First-principles data

[PET-OMat-S+D3(BJ) (machine-learned potential)] W2MoS5Se (Cm), isolated sheet, 1 layer: enthalpy of formation = -0.8 eV atom⁻¹
[DFT (PBEsol)] In4N3Br3 (Cm): enthalpy of formation = -0.1 eV atom⁻¹
[DFT-LDA] CdHgSSe (R3m) (remark: doubtful: it includes the strain energy of another functional's geometry): enthalpy of formation = -0.4 eV atom⁻¹
[MACE-MPA-0 (machine-learned potential)] NaBiZrTiO6 (Cm): enthalpy of formation = -2.6 eV atom⁻¹
[MACE-MPA-0 (machine-learned potential)] alpha-TiNI, isolated sheet, 1 layer (remark: doubtful: it includes the strain energy of another functional's geometry): enthalpy of formation = -1.3 eV atom⁻¹
[vdW-DF-C09] MnCo3 (Pm-3m) (remark: doubtful): enthalpy of formation = 0.0 eV atom⁻¹
[DFT-LDA] CuAlSnO4 (Imma): enthalpy of formation = -1.9 eV atom⁻¹
[PET-OMat-S+D3(BJ) (machine-learned potential)] Al3Ga3As4Sb2 (Cm): enthalpy of formation = -0.2 eV atom⁻¹
[DFT-LDA] Sc3Ta3AlGaN2 (Amm2) (remark: doubtful: it includes the strain energy of another functional's geometry): enthalpy of formation = -1.0 eV atom⁻¹
[PET-MAD-S 1.6+D3(BJ) (machine-learned potential)] Y4Ga3AlN8 (Pm): enthalpy of formation = -1.2 eV atom⁻¹
[DFT (PBE)] monoclinic ZrO2 (P21/c) (remark: doubtful: it includes the strain energy of another functional's geometry): enthalpy of formation = -3.4 eV atom⁻¹ [measured: formation enthalpy = -1097.5 kJ/mol, or -3.7916 eV/atom (baddeleyite, 298 K)]
[PET-OMAD-S (machine-learned potential)] hexagonal GaTe (P6_3/mmc) (remark: doubtful: it includes the strain energy of another functional's geometry): enthalpy of formation = -0.3 eV atom⁻¹ [measured: GaTe (C2/m): formation enthalpy = -78 kJ/mol (298 K, calorimetry)]
[DFT (PBE)] CdSnO3 (C2/m): enthalpy of formation = -1.3 eV atom⁻¹
[r2SCAN+rVV10] SnGeS2 (Cm) (remark: doubtful: it includes the strain energy of another functional's geometry): enthalpy of formation = -0.4 eV atom⁻¹
[SevenNet-0+D3(BJ) (machine-learned potential)] Bi2Sb2SeTe5 (C2/m): enthalpy of formation = -0.2 eV atom⁻¹
[r2SCAN meta-GGA] ScAlN2 (Pna2_1): enthalpy of formation = -1.7 eV atom⁻¹
[PET-OMAD-S+D3(BJ) (machine-learned potential)] Al2Ga2Te2SeS (P3m1): enthalpy of formation = -0.4 eV atom⁻¹
[DFT (PBE)] InAlS3 (R-3): enthalpy of formation = -0.8 eV atom⁻¹
[DFT (PBE)] Sc2GaAl3N6 (C2/m): enthalpy of formation = -1.1 eV atom⁻¹
[revPBE+D3(BJ)] LiAg2Cd (Fm-3m) (remark: doubtful: it includes the strain energy of another functional's geometry): enthalpy of formation = -0.2 eV atom⁻¹
[DFT (PBEsol)] MgHgZnTe3 (P3m1): enthalpy of formation = -0.4 eV atom⁻¹
[r2SCAN+rVV10] alpha-SnO (P4/nmm), sheet, 1 layer (remark: doubtful: it includes the strain energy of another functional's geometry): enthalpy of formation = -1.4 eV atom⁻¹
[r2SCAN meta-GGA] Pd2Ni3Ir3Si8 (Cm): enthalpy of formation = -0.6 eV atom⁻¹
[DFT (PBEsol)] BaSr3Cl8 (Pm-3m): enthalpy of formation = -2.6 eV atom⁻¹
[DFT (PBEsol)] FeB (Pnma): enthalpy of formation = -0.5 eV atom⁻¹ [measured: formation enthalpy = -71.2 kJ/mol (orthorhombic)]
[DFT-LDA] LaTiGe2 (Cmcm) (remark: doubtful: it includes the strain energy of another functional's geometry): enthalpy of formation = -0.7 eV atom⁻¹
[DFT (PBEsol)] Al2PSb (P3m1): enthalpy of formation = -0.3 eV atom⁻¹
[DFT (PBE)] NiAs-type CrSb (P63/mmc) (remark: doubtful: it includes the strain energy of another functional's geometry): enthalpy of formation = 0.1 eV atom⁻¹ [measured: formation enthalpy = -6 kJ/mol (give or take 0.028, at 298 K, by direct synthesis calorimetry)]
[PET-OMat-S (machine-learned potential)] K4CdAs2 (R-3m): enthalpy of formation = -0.4 eV atom⁻¹
[revPBE] CoCu2 (I4/mmm) (remark: doubtful: it includes the strain energy of another functional's geometry): enthalpy of formation = 0.2 eV atom⁻¹
[vdW-DF2] NbMoSe4 (Pmmn) (remark: doubtful: it includes the strain energy of another functional's geometry): enthalpy of formation = -0.5 eV atom⁻¹
[SevenNet-0 (machine-learned potential)] CsSi (Cmcm): enthalpy of formation = 0.0 eV atom⁻¹